First-principles data

formula, symmetry, case, method, remark, calculated smallest direct gap [eV], experiment
wurtzite GaAs, "P6_3mc, No. 186", -, GW (G0W0 from PBE), -, 0.584, GaAs (F-43m): band gap = 1.42 eV (300 K)
Sn2HfTiO6, Amm2, -, HSE06, -, 3.019, -
ScAl5N6, "C2/m, No. 12", uniaxially strained by +2% along [010], PBEsol, -, 2.956, -
MgScGaO4, "Imma, No. 74", -, r²SCAN, -, 4.073, -
open-framework Si (Si24), -, -, PBE, -, 0.592, "smallest direct gap = 1.51 eV (single crystal, optical absorption)"
GeO, -, ultrathin sheet, HSEsol, -, 3.259, -
Zn4S3Se, "P3m1, No. 156", "uniaxial [11-20] strain of +2%, laterally clamped", PBE, -, 1.577, -
CuP2, "P2_1/c, No. 14", -, LDA (VWN), -, 0.810, -
Sc3YAl2N6, "Pmm2, No. 25", -, r²SCAN, -, 0.896, -
ScYAl2N4, "Pm, No. 6", with the lattice vectors of ScInAl2N4, GW (G0W0 from PBE), -, 3.860, -
2H-WSe2, -, -, GW (G0W0 from LDA), doubtful, 2.223, smallest direct gap = 1.73 eV (2H)
SnGe13, "Cm, No. 8", (010)-plane biaxial strain: -1%, PBE0, -, 0.687, -